DFT results

DFT-r2SCAN run on marcasite-type CrSb2 finished: magnetic moment per atom = 0.0 μB/atom; vs measured: CrSb2 (I4/mcm): saturation moment per atom 0.4 μB (saturation moment)
DFT-r2SCAN run on RbAg2HfF8 in C2/m, #12 finished: magnetic moment per atom = 0.1 μB/atom
DFT-r2SCAN run on Ti7Al in Fm-3m, #225 finished: magnetic moment per atom = 0.0 μB/atom
r²SCAN+U run on NiTiTeO6 in P-31c, #163 finished: magnetic moment per atom = 0.0 μB/atom
DFT-r2SCAN run on YOs3O9 in P2_1/m, #11 finished: magnetic moment per atom = 0.0 μB/atom
DFT-r2SCAN run on PdAu2F8 in P21/c finished: magnetic moment per atom = 0.0 μB/atom
DFT-r2SCAN run on NaCa2TcO5 in Immm, #71 finished: magnetic moment per atom = 0.0 μB/atom
DFT-r2SCAN run on V2MoCr8 in C2/m, #12 finished: magnetic moment per atom = 0.0 μB/atom